First-principles data

O3-NaTiO2; r2SCAN; mass per unit volume: 4.02 g cm⁻³; energy relative to competing phases: -5 meV atom⁻¹; cohesive energy Ec: 5.56 eV atom⁻¹
F10 Pb3 Zr1 in Pnma; PBE0; atomic volume: 14.8 A^3/atom [experiment: F10 Pb3 Zr1 (Cmcm): volume 14.49 Å³/atom (diffraction)]
H3 Sb1 in P2_13; r2SCAN+D4; calculated lowest direct bandgap: 3.82 eV
I4 La2 Po1 in C2/m; r2SCAN; mass per unit volume: 5.93 g cm⁻³; energy relative to competing phases: 31 meV atom⁻¹; cohesive energy Ec: 3.85 eV atom⁻¹
Au3 Br1 S1 in R3m; r2SCAN+rVV10; E_f: 0.05 eV atom⁻¹
Cs2 Sb2 Y1 in Immm; r2SCAN; E_f: -0.74 eV atom⁻¹
Rh4Pt4B in I4/mmm; r2SCAN; atomic volume: 13.9 A^3/atom
LiF·2H2O in Pna2_1; r2SCAN; calculated lowest direct bandgap: 6.95 eV
BaRh2Zn in R-3m; r2SCAN; mass per unit volume: 8.87 g cm⁻³; energy relative to competing phases: 35 meV atom⁻¹; cohesive energy Ec: 3.92 eV atom⁻¹; N(EF): 0.55 per eV per atom
Pb2MnTiO6 in I4mm; r2SCAN; mass per unit volume: 8.64 g cm⁻³; cohesive energy Ec: 5.16 eV atom⁻¹
F1 H3 N1 P1 in P2_1/c; r2SCAN+D4; net spin moment: 0.00 Bohr magnetons per atom
Li4 O5 Re1 in I4/m; r2SCAN; E_f: -2.08 eV atom⁻¹
Be1 I1 La2 Ni1 in P-6m2; r2SCAN+rVV10; net spin moment: 0.02 Bohr magnetons per atom
F6 Rh1 in Im-3m; r2SCAN; mass per unit volume: 2.78 g cm⁻³; energy relative to competing phases: 21 meV atom⁻¹; cohesive energy Ec: 2.93 eV atom⁻¹ [experiment: density 3.1 g/cm³ (cubic, 298 K)]
F5 Fr2 Hg1 Rb1 in Pmc2_1; r2SCAN; mass per unit volume: 6.38 g cm⁻³; energy relative to competing phases: 32 meV atom⁻¹
Ga2 H2 Sr1 in P-3m1; r2SCAN; bulk modulus B: 50 GPa